Computed values

Within LDA, ordered In₀.₅Al₀.₅N (P3m1, no. 156) is found to have a unit-cell parameter a of 3.283 Å, a length of lattice vector c of 5.412 Å, a density of 5.582 g cm⁻³, an average nearest-neighbor distance of 1.940 Å, a shortest N–neighbor distance in the first coordination shell of 1.855 Å and a maximum first-shell bond length around nitrogen of 2.158 Å.
Within PET-OMat-S (machine-learned potential), Co₉Mn₅ (P3m1, no. 156) is found to have a volume of 10.5 Å^3/atom.
In the lab, unstrained Gd2O3 (Ia-3) shows a volume of 15.70 Å³/atom (diffraction). Within rigid-ion Morse (force field), hexagonal Gd2O3 (P-3m1) (-1% biaxial strain in the (0001) plane) is found to have a volume of 14.8 Å^3/atom.
In the lab, CdS (P63mc) shows a shear modulus of 15 GPa. In the lab, CdS (hexagonal, P63mc) shows a Young's modulus of 42 GPa (293 K, polycrystal average from single-crystal data). rocksalt CdS (Fm-3m, no. 225) was studied in GGA-PBE, where its polycrystalline shear modulus in the Voigt-Reuss-Hill approximation equals 33.82 GPa, its Hill Young's modulus EH equals 87.83 GPa, its elastic modulus C11 equals 119.0 GPa, its elastic modulus C12 equals 49.49 GPa and its elastic modulus C44 equals 33.22 GPa.
LaHg₂ (P6/mmm, no. 191) was studied in GGA-PBE (remark: without LO-TO splitting), where its highest-frequency Γ mode without LO–TO splitting equals 109 cm-1.
RuCo₂ (P-3m1, no. 164) was studied in GGA-PBEsol (remark: not the ground state), where its E_f equals 0.19 eV atom⁻¹.
Within WC, luzonite Al₀.₂₅Ga₀.₇₅As (P-43m, no. 215) is found to have a frequency of the lowest Γ-point optical mode (negative values denote imaginary frequencies) of 69.70 cm-1.
Within PET-OMAD-S (machine-learned potential), Ga₃Al₃N₅Sb (Cm, no. 8) is found to have a frequency of the lowest Γ-point optical mode (negative values denote imaginary frequencies) of 75.32 cm-1.
half-Heusler ScAuSn (F-43m, no. 216) was studied in HSE, where its theoretical energy band gap equals 0.29 eV.
La3Ag3Si2Ge (P-6) (+0.5% biaxial strain in the (0001) plane) was studied in GGA-PBEsol, where its volume equals 22.2 Å^3/atom.
Within HSE06@PBE, a freestanding sheet of SnZnTe₂ (in-plane strain: -1.5%, biaxial) is found to have a theoretical energy band gap of 1.53 eV.
Measurements on unstrained Mo0.5Ru0.5 (alloy) find a band gap of 0 eV (a metal, no gap). Within GGA-PBEsol, MoRu (P-6m2) (+0.8% biaxial strain in the (0001) plane) is found to have a theoretical energy band gap of 0.00 eV.
Within rev-vdW-DF2, L12 LaPb₃ (Pm-3m, no. 221) is found to have a frequency of the lowest Γ-point optical mode (negative values denote imaginary frequencies) of 55.78 cm-1.
antifluorite Li₂Se was studied in vdW-DF-C09, where its direction-averaged hole mass mh (harmonic mean) equals 0.597 m_e.
Within r²SCAN, AlTaO4 (P-4m2) is found to have a theoretical lowest direct band-gap energy E_dir of 3.518 eV.
In the lab, unstrained Co (hcp, P63/mmc) shows a saturation moment per atom of 1.715 μB (0 K). hcp Co ((0001) plane strained biaxially by -0.8%) was studied in PW91, where its net spin moment equals 1.54 μB/atom.
NbMo₃S₇Se (Pm, no. 6) ((001) plane strained biaxially by -3%) was studied in rev-vdW-DF2, where its theoretical energy band gap equals 0.00 eV.
Within GGA-PBE, ScInO₃ (R3c, no. 161) ((0001) plane strained biaxially by -1.5%) is found to have a volume of 12.4 Å^3/atom.
A sheet of H2ZnO2 (+0.5% biaxial strain in its plane) was studied in PBE+D3, where its ionization potential (IP) equals 4.12 eV.
CsVMo₂O₈ (P-3m1, no. 164) was studied in PBEsol+U, where its net spin moment equals 0.17 μB/atom.
VNiF (R3m) was studied in GGA-PBEsol, where its D(E) averaged from about 0.2 eV below to about 0.2 eV above EF equals 0.901 states/eV per atom and its mean Fermi velocity ⟨vF⟩ equals 2.779 10⁵ m/s.
In experiments on unstrained MgSiO3 (enstatite, Pbca), the band gap is 8.8 eV (300 K, normal-incidence specular reflectance). MgSiO3 (C2/m) (+3% biaxial strain in the (100) plane, other dimensions held) was studied in r²SCAN, where its theoretical lowest direct band-gap energy E_dir equals 5.328 eV.
Within GGA-PBEsol, CdSiO₂ (P-6m2, no. 187) is found to have a theoretical energy band gap of 0.00 eV.
Experimentally, AlN (P63mc) has a band gap of 6.2 eV (2H, direct). Within HSE06+D3(BJ)-ATM, AlN is found to have a theoretical lowest direct band-gap energy E_dir of 5.385 eV.
Cs₆OBr₄ (R-3c, no. 167) was studied in LAK (remark: doubtful: it includes the strain energy of another functional's geometry), where its E_f equals -1.90 eV atom⁻¹.
When CsCl (Pm-3m) is measured, the highest zone-centre phonon is 101 cm⁻¹ (film, far-infrared transmission). Within PET-MAD-S 1.6+D3(BJ) (machine-learned potential), rocksalt CsCl (P = 1 GPa) (remark: without LO-TO splitting) is found to have a highest-frequency Γ mode without LO–TO splitting of 122 cm-1.
ordered PtS₀.₅Se₁.₅ (Pm, no. 6) (ordering with Pm symmetry, 33% of pairs unlike) was studied in r2SCAN+D3(BJ), where its density equals 8.884 g cm⁻³, its average nearest-neighbor distance equals 2.463 Å, its unit-cell parameter a equals 8.254 Å, its lattice parameter b equals 3.682 Å, its length of lattice vector c equals 8.261 Å and its conventional unit cell angle β equals 101.1 °.
As measured, YNbO4 (C2/c) has a volume of 12.22 Å³/atom (diffraction). YNbO₄ (P-4m2, no. 115) was studied in MACE-MPA-0 (machine-learned potential), where its volume equals 11.8 Å^3/atom.
ordered Ba₀.₅Ca₀.₅SnO₃ (P4/mmm, no. 123) ((001) plane strained biaxially by -2.4%) was studied in PBE0@PBE, where its theoretical lowest direct band-gap energy E_dir equals 5.392 eV.
Within PET-OMat-S (machine-learned potential), VNiSi (F-43m, no. 216) (remark: without LO-TO splitting) is found to have a highest-frequency Γ mode without LO–TO splitting of 335 cm-1.
Within PET-OMAD-S (machine-learned potential), TiTaN₂ (P4/mmm, no. 123) is found to have a volume of 9.9 Å^3/atom.
Within GGA-PBEsol, Li₂MnSiO₄ (Fmm2, no. 42) is found to have a CBM effective mass of 0.74 m_e.